Simulation summary

We ran PET-OMAD-S (machine-learned potential) on BeGaAlSe4 in I-4 and found that its V/N is 22 A^3/atom.
When ZrSiC2 in P3m1 is calculated with AM05, the frequency of the lowest Γ-point optical mode (negative values denote imaginary frequencies) is 166.3 cm-1.
When ordered Sc0.5Ga0.25Al0.25N in P4/mmm (external pressure of 4.5 GPa) is calculated with HSE12, the V/N is 10 A^3/atom.
When TiNiGe in Pnma (under uniaxial strain of -1% in the [010] direction) is calculated with r²SCAN, the longest Ge bond length in the first coordination shell is 2.668 angstrom and the strain averaged over the two transverse directions is 0.314 %.
We ran GGA-PBEsol on B5Bi2As2Sb in R3m and found that its frequency of the lowest Γ-point optical mode (negative values denote imaginary frequencies) is 49.75 cm-1.
As measured, SiS2 (Ibam) has a formation enthalpy of -250 kJ/mol (298 K, thermochemical tables). We ran r2SCAN+SOC on SiS2 in I4/mcm and found that its formation energy is 0.3 eV/atom.
When TiF in R-3m is calculated with HISS, the calculated Eg is 0.0 eV.
We ran HSEsol+SOC on Nb2PtNi in P4/mmm and found that its calculated Eg is 0.0 eV.
We ran GGA-PBEsol on Be2Zn3Se5 in R3m and found that its frequency of the lowest Γ-point optical mode (negative values denote imaginary frequencies) is 41.02 cm-1.
When Ga5AlP4As2 in P3m1 (+2% uniaxial deformation along [11-20], cell otherwise fixed) is calculated with r²SCAN, the ΔE vs. the undeformed cell is 3.799 meV atom⁻¹ and the uniaxial stress σ (positive in tension) is 2.788 GPa.
We ran GGA-PBEsol on Sc2ZrZn3 in P4/mmm and found that its bulk modulus B0 is 93 GPa.
When VRhSb in F-43m is calculated with HSE06 (remark: doubtful: the cells may be in different spin or electronic states, so their differences needn't come from the stated change), the frequency of the lowest Γ-point optical mode (negative values denote imaginary frequencies) is 181.4 cm-1.